Simulation summary

Compound; Symmetry; Case; experimental value; Functional; Remark; Result
Co3Li3OF7; Cm, no. 8; -; -; r2SCAN; -; magnetization M 0.21 μ_B/atom
cubic NiO; -; -; Debye temperature = 595 K (NaCl structure, calorimetric); r2SCAN; not the ground state; θD^el 608.6 K
Mo3WSe3Te5; P3m1, no. 156; -; -; GLLB-SC; -; theoretical smallest valence-to-conduction band gap at the same k-point 0.730 eV
Ti2VHfO8; Pmm2, no. 25; -; -; r2SCAN; -; V/N 10.0 Å^3/atom
GeSi2; Imm2, no. 44; (001)-plane biaxial strain: +1.6%; -; HSE06@PBE; -; theoretical Eg 0.79 eV
ZrSiO4; I41/amd, no. 141; -; volume = 10.94 Å³/atom (diffraction); PET-OMAD-S (machine-learned potential); -; V/N 10.9 Å^3/atom
HgCdTe2; R3m, no. 160; -1.5% [1-100] uniaxial strain; -; PBEsol; -; "strain energy 0.970 meV/atom; σ (uniaxial, tension positive) -0.578 GPa"
YGaN2; P3m1, no. 156; -; -; PBEsol; -; "isotropic shear modulus μ (Hill approximation) 37.41 GPa; aggregate Young's modulus Y (VRH) 102.3 GPa; elastic stiffness c11 186.7 GPa; elastic stiffness c12 90.48 GPa; elastic stiffness c13 106.0 GPa"
Mo3Cu; R-3m, no. 166; -; -; EAM (force field); doubtful: it relaxed to a cell whose proportions differ from the given one's by over 8%; V/N 16.5 Å^3/atom
PbGe9; Imm2, no. 44; -3% [100] uniaxial strain; -; LAK; -; DOS within ~0.2 eV of EF 0.051 states/eV per atom
CdAu3; Pm-3m, no. 221; at p = 3 GPa; CdAu3 (P4/mmm) at ambient pressure: volume = 17.46 Å³/atom (diffraction); vdW-DF-C09; -; V/N 17.5 Å^3/atom
rutile NbO2; P42/mnm; -; -; PBE; -; DOS within ~0.2 eV of EF 0.496 states/eV per atom
SnFeCu2; Amm2, no. 38; at p = 2 GPa; -; PBE; -; magnetization M 0.56 μ_B/atom
rock-salt HfN; -; -; volume = 11.53 Å³/atom (diffraction); PBEsol; -; V/N 11.4 Å^3/atom
HgCd2MgS4; P3m1, no. 156; -; -; r2SCAN; -; mh* (harmonic average over directions) 0.371 m₀
W2Mo3N5; P-6m2; -; -; MACE-MPA-0 (machine-learned potential); -; V/N 9.9 Å^3/atom